1. orthorhombic VIr: PET-OMat-S (machine-learned potential) volume 13.8 Å³/atom; vs measured: volume 13.67 Å³/atom (diffraction)
2. ordered HfS₀.₂₅Se₁.₇₅ (space group Pm, #6), neutral selenium vacancy (site 3 of 7), 24-atom cell: r2SCAN+D3(BJ) mean outward shift of the defect site's first shell of neighbours 0.076 Å, largest shift of a host atom 0.089 Å
3. CoNiCu2 (space group P2/m), Zn substituting for Cu (next to 2 Co, 6 Cu and 4 Ni), 25% Zn: HSE06 density of states within about 0.4 eV of the Fermi level 0.212 states/eV per atom, spin polarisation near the Fermi level 6.30 %, net spin moment of the cell 5.328 μB, largest spin moment on one atom 2.119 μB
4. B-type Sc₂O₃ (space group C2/m, #12), scandium-site titanium (site 2 of 3), 1 in 18: PBEsol substitution energy 2.11 eV
5. Ti₅Pd (space group Cmmm, #65), titanium-site tantalum (site 2 of 3), 1 in 20: HSE06 density of states within about 0.4 eV of the Fermi level 0.824 states/eV per atom
6. hexagonal GaTe, tellurium-site indium, 1 in 16: rVV10 density of states within about 0.4 eV of the Fermi level 0.155 states/eV per atom
7. ordered Rb₀.₅K₀.₅PbI₃ (space group R3, #146), neutral potassium self-interstitial, 30-atom cell, from the pure elements: r2SCAN+rVV10 defect formation energy -0.78 eV
8. Mn₂Co₄Ga₂C (space group I4/mmm, #139), (101) facet, 12.6 Å film: HSE06 (remark: doubtful: the cells may be in different spin or electronic states, so their differences needn't come from the stated change) net moment 1.33 μB/atom